Simulation summary

- Er2HfS5 (C2/m): r²SCAN (remark: 4f levels left out) calculated smallest direct band-gap energy Eg,dir 2.06 eV
- TeSeO4 (Pmc21): r²SCAN+rVV10 calculated smallest direct band-gap energy Eg,dir 3.40 eV
- AlGe2Si2As (P3m1): HSE calculated smallest direct band-gap energy Eg,dir 1.71 eV
- TlPaO3 (Pm-3m): HSEsol calculated smallest direct band-gap energy Eg,dir 4.03 eV, calculated SOC-corrected band gap 3.78 eV, ρ 9.86 g/cc, formation energy ΔEcp relative to the most competing phases -20 meV atom⁻¹
- orthorhombic I TiO2: HSE calculated smallest direct band-gap energy Eg,dir 3.62 eV; vs experimental value: band gap 3.0 eV (brookite)
- KCa2CuV2O8 (P-1): HSE calculated smallest direct band-gap energy Eg,dir 3.28 eV, ρ 2.92 g/cc, formation energy ΔEcp relative to the most competing phases 68 meV atom⁻¹
- Tl2CdGeTe4 (I-42m): HSE calculated smallest direct band-gap energy Eg,dir 0.98 eV
- RuPtSb6 (C2/m): HSE calculated smallest direct band-gap energy Eg,dir 0.08 eV
- luzonite-type InGa3P4 (P-43m): HSE calculated smallest direct band-gap energy Eg,dir 2.05 eV
- TaON (Pbca): HSE calculated smallest direct band-gap energy Eg,dir 3.40 eV; vs experimental value: TaON (C2/m): smallest direct gap 2.59 eV (powder, optical)
- beta-GeSe2 (P21/c): HSE06+D3 calculated smallest direct band-gap energy Eg,dir 2.44 eV, calculated SOC-corrected band gap 2.35 eV, ρ 4.61 g/cc, formation energy ΔEcp relative to the most competing phases 17 meV atom⁻¹; vs experimental value: band gap 2.5 eV (crystalline), band gap 2.74 eV (at an unstated temperature), density 4.39 g/cm³ (layered, α-GeS2 type)
- KAsS2 (Cc): HSE calculated smallest direct band-gap energy Eg,dir 2.89 eV
- La3In2Ga3O12 (Ia-3d): HSE calculated smallest direct band-gap energy Eg,dir 4.55 eV
- CaZnSi7P2 (P2_1/m): HSE calculated smallest direct band-gap energy Eg,dir 0.41 eV, ρ 2.73 g/cc
- BaSr3Eu2Mg2Si4O16 (P2/c): HSE calculated smallest direct band-gap energy Eg,dir 3.24 eV
- Y3ScO6 (R-3): HSE calculated smallest direct band-gap energy Eg,dir 6.23 eV, calculated SOC-corrected band gap 6.21 eV, ρ 4.83 g/cc, formation energy ΔEcp relative to the most competing phases -5 meV atom⁻¹